DFT results

## Mo₂Si₃C₅ in R3m, no. 160, +2% biaxial strain in the (0001) plane, other dimensions held
r²SCAN results
density of states N(E) averaged over approximately E_F ± 0.2 eV: 0.357 states/eV per atom
strain energy per atom: 14.31 meV atom⁻¹
avg. in-plane stress (+ = tension): 9.733 GPa

## dicobalt boride (Co₂B) in I4/mcm, no. 140, at 8 GPa
PBEsol results
density of states N(E) averaged over approximately E_F ± 0.2 eV: 1.039 states/eV per atom
spin polarization near the Fermi level: -47.96 %
maximum spin magnetic moment on a single atom: 0.882 μB
lab value: Co2B (I4/mcm) at ambient pressure: ordered moment 0.764 μB (for Co, saturation magnetization)

## Zr2Ru in P-3m1
PBEsol results
density of states N(E) averaged over approximately E_F ± 0.2 eV: 1.163 states/eV per atom
arithmetic mean of the Voigt and Reuss shear moduli: 33.56 GPa
aggregate Young's modulus Y (VRH): 93.79 GPa
stiffness matrix element C11: 183.2 GPa
stiffness matrix element C12: 133.7 GPa
stiffness matrix element C13: 135.8 GPa

## RuCu2Ti in F-43m
PBEsol results
density of states N(E) averaged over approximately E_F ± 0.2 eV: 0.330 states/eV per atom
average Fermi velocity: 3.519 10⁵ m/s

## Zr₂InSn in P4/mmm, no. 123
SG4 results
density of states N(E) averaged over approximately E_F ± 0.2 eV: 0.554 states/eV per atom
average Fermi velocity: 5.076 10⁵ m/s

## W3N in P6322
HSE06 results
density of states N(E) averaged over approximately E_F ± 0.2 eV: 0.392 states/eV per atom

## PtGe4S2Se3 in R3m
PBEsol results
density of states N(E) averaged over approximately E_F ± 0.2 eV: 0.457 states/eV per atom

## YAgP in P-6m2, no. 187
r²SCAN results
density of states N(E) averaged over approximately E_F ± 0.2 eV: 0.494 states/eV per atom
average Fermi velocity: 4.474 10⁵ m/s
free-carrier plasma energy averaged over all directions: 3.821 eV
Drude ħω_p (ab-plane component): 3.836 eV
Drude ħω_p (c-axis component): 3.791 eV
product of resistivity and electron mean free path, averaged over directions: 16.12 10⁻¹⁶ Ω m²

## Sc₄ZrO₄ in I4/m, no. 87
WC+SOC results
density of states N(E) averaged over approximately E_F ± 0.2 eV: 0.459 states/eV per atom

## SrCuGa3 in I4mm
PBEsol results
density of states N(E) averaged over approximately E_F ± 0.2 eV: 0.345 states/eV per atom
arithmetic mean of the Voigt and Reuss shear moduli: 36.46 GPa
aggregate Young's modulus Y (VRH): 92.38 GPa
stiffness matrix element C11: 117.2 GPa
stiffness matrix element C12: 17.37 GPa
stiffness matrix element C13: 56.15 GPa

## AgIn2NiBiSb in C2, at 2 GPa
LDA results
density of states N(E) averaged over approximately E_F ± 0.2 eV: 0.475 states/eV per atom

## Sc₂RuIr in P4/mmm, no. 123
PBEsol results
density of states N(E) averaged over approximately E_F ± 0.2 eV: 0.417 states/eV per atom
average Fermi velocity: 6.401 10⁵ m/s
arithmetic mean of the Voigt and Reuss shear moduli: 75.84 GPa
aggregate Young's modulus Y (VRH): 198.2 GPa
stiffness matrix element C11: 284.9 GPa
stiffness matrix element C12: 114.9 GPa

## IrAl7 in Cmmm
r²SCAN results
density of states N(E) averaged over approximately E_F ± 0.2 eV: 0.308 states/eV per atom
arithmetic mean of the Voigt and Reuss shear moduli: 52.51 GPa
aggregate Young's modulus Y (VRH): 138.7 GPa
Hill-averaged Poisson ratio: 0.321
longitudinal wave velocity of the polycrystalline aggregate: 6.135 km/s
transverse elastic wave velocity in the polycrystal: 3.152 km/s

## silicon monosulfide (SiS) in Cmc2₁, no. 36, +3% biaxial strain in the (010) plane, other dimensions held
LDA results
remark: doubtful: the cell's symmetry or starting geometry may have kept it from a lower structure
density of states N(E) averaged over approximately E_F ± 0.2 eV: 0.058 states/eV per atom
strain energy per atom: 16.57 meV atom⁻¹
avg. in-plane stress (+ = tension): 3.820 GPa

## BaMg₂Cu₂ in I4/mmm, no. 139
rSCAN results
density of states N(E) averaged over approximately E_F ± 0.2 eV: 0.544 states/eV per atom

## ZrW2S2Se4 in P-3m1
rVV10 results
density of states N(E) averaged over approximately E_F ± 0.2 eV: 0.377 states/eV per atom
arithmetic mean of the Voigt and Reuss shear moduli: 28.67 GPa
aggregate Young's modulus Y (VRH): 70.40 GPa
stiffness matrix element C11: 123.6 GPa
stiffness matrix element C12: 20.03 GPa
stiffness matrix element C13: 19.31 GPa

## La2ZrInO in P4/mmm
HSE06 results
density of states N(E) averaged over approximately E_F ± 0.2 eV: 0.855 states/eV per atom

## HfZrNbTe₆ in P3m1, no. 156
LDA (VWN) results
density of states N(E) averaged over approximately E_F ± 0.2 eV: 0.494 states/eV per atom

## BaSr2Mg in P4/mmm
BLYP results
density of states N(E) averaged over approximately E_F ± 0.2 eV: 1.347 states/eV per atom
average Fermi velocity: 2.626 10⁵ m/s

## ScRhPd₂ in P4/mmm, no. 123
PBEsol results
density of states N(E) averaged over approximately E_F ± 0.2 eV: 1.023 states/eV per atom
average Fermi velocity: 3.344 10⁵ m/s
arithmetic mean of the Voigt and Reuss shear moduli: 77.12 GPa
aggregate Young's modulus Y (VRH): 202.7 GPa
stiffness matrix element C11: 248.9 GPa
stiffness matrix element C12: 145.8 GPa

## Ba2N2H in C2/c, -1% biaxial strain in the (001) plane
r2SCAN+SOC results
density of states N(E) averaged over approximately E_F ± 0.2 eV: 0.374 states/eV per atom
strain energy per atom: 0.563 meV atom⁻¹
avg. in-plane stress (+ = tension): -0.496 GPa

## Co₄Ti₃Fe in Im-3m, no. 229
PBEsol+SOC results
density of states N(E) averaged over approximately E_F ± 0.2 eV: 1.632 states/eV per atom
maximum spin magnetic moment on a single atom: 2.641 μB
maximum absolute local orbital moment: 0.093 μB

## Sn₆SiC in P3m1, no. 156, +1.5% biaxial strain in the (0001) plane
LDA results
density of states N(E) averaged over approximately E_F ± 0.2 eV: 0.276 states/eV per atom
strain energy per atom: 4.151 meV atom⁻¹
avg. in-plane stress (+ = tension): 1.692 GPa

## Sc₃O in P6₃22, no. 182
LDA results
density of states N(E) averaged over approximately E_F ± 0.2 eV: 1.467 states/eV per atom

## Hf4Si3Ge in Pmm2
r²SCAN results
density of states N(E) averaged over approximately E_F ± 0.2 eV: 0.327 states/eV per atom

## VPt₂S₅Se in P3m1, no. 156
TM results
density of states N(E) averaged over approximately E_F ± 0.2 eV: 0.224 states/eV per atom
spin polarization near the Fermi level: 73.54 %
maximum spin magnetic moment on a single atom: 1.207 μB

## Nb₂Ge in P4/nmm, no. 129
HSE06 results
density of states N(E) averaged over approximately E_F ± 0.2 eV: 0.406 states/eV per atom

## SrGa₂Bi in P4/mmm, no. 123
r²SCAN results
density of states N(E) averaged over approximately E_F ± 0.2 eV: 0.467 states/eV per atom

## Ti₃MoIr₂ in Cmmm, no. 65
MS2 results
density of states N(E) averaged over approximately E_F ± 0.2 eV: 0.395 states/eV per atom

## Nb2Pd in I4/mcm, -2.4% biaxial strain in the (001) plane
PBEsol results
density of states N(E) averaged over approximately E_F ± 0.2 eV: 1.139 states/eV per atom
strain energy per atom: 23.68 meV atom⁻¹
avg. in-plane stress (+ = tension): -9.556 GPa

## TaMoAs₂ in Imm2, no. 44, +1% biaxial strain in the (100) plane
LDA results
density of states N(E) averaged over approximately E_F ± 0.2 eV: 0.368 states/eV per atom
average Fermi velocity: 4.641 10⁵ m/s
strain energy per atom: 3.100 meV atom⁻¹
avg. in-plane stress (+ = tension): 3.074 GPa

## Au2SnSb in R-3m, -1.5% biaxial strain in the (11-20) plane
r2SCAN+rVV10 results
density of states N(E) averaged over approximately E_F ± 0.2 eV: 0.435 states/eV per atom
average Fermi velocity: 10.73 10⁵ m/s
strain energy per atom: 3.546 meV atom⁻¹
avg. in-plane stress (+ = tension): -1.718 GPa